Calculated properties

Task: estimate the DFT-PBE result for NaLaTi₂Se₆ (#38).
Answer: formation energy -1.16 eV per atom

Task: estimate the PET-OMAD-S (machine-learned potential) result for Ge₂Sb₂STe₄ (#8).
Answer: formation energy -0.08 eV per atom

Task: estimate the DFT-PBEsol result for Ga₃As₂Sb (#44).
Answer: lattice constant a 4.113 Å, lattice constant b 12.33 Å, lattice constant c 5.806 Å, density 5.425 g/cm³, mean distance to the nearest neighbour 2.480 Å and shortest distance from Ga to its first shell of neighbours 2.455 Å

Q: What does DFT-PBEsol give for Zn2Cd2O3S (P4/mmm) (remark: doubtful)?
A: The density of states within about 0.2 eV of the Fermi level is 0.110 states/eV per atom.

Q: What does AM05 give for TiO₂ (#137)?
A: The volume is 9.7 Å³ per atom.
Experimentally, TiO2 (P42/mnm) has a volume of 10.39 Å³/atom (diffraction).

Q: What does PBE+D3(BJ) give for ordered W₀.₅Mo₀.₅SSe (#187) (-2% uniaxial strain parallel to [11̄00]) (remark: doubtful)?
A: The static dielectric constant is 13.3.

Q: What does DFT (LDA) give for In6S7 (P21/m) (remark: doubtful: it includes the strain energy of another functional's geometry)?
A: The formation energy is -0.63 eV per atom.

Task: estimate the DFT-PBE result for delafossite ScCuO₂ (#166).
Answer: theoretical smallest direct gap 2.224 eV
Measurements on ScCuO2 (R-3m) find an optical gap of 3.88 eV (3-layer polytype, powder, UV-vis absorption spectra).

Q: What does DFT-r2SCAN give for Cu2InGaO4 (P2/m)?
A: The theoretical band gap is 0.89 eV.

Task: estimate the DFT-PBE result for InBSF₄ (#216).
Answer: formation energy -1.88 eV per atom

Q: What does PET-OMAD-S (machine-learned potential) give for GeSi5N8 (Pm)?
A: The formation energy is -1.07 eV per atom.

Q: What does PBE+U give for LiCoMo2O8 (C2/c)?
A: The volume is 11.1 Å³ per atom.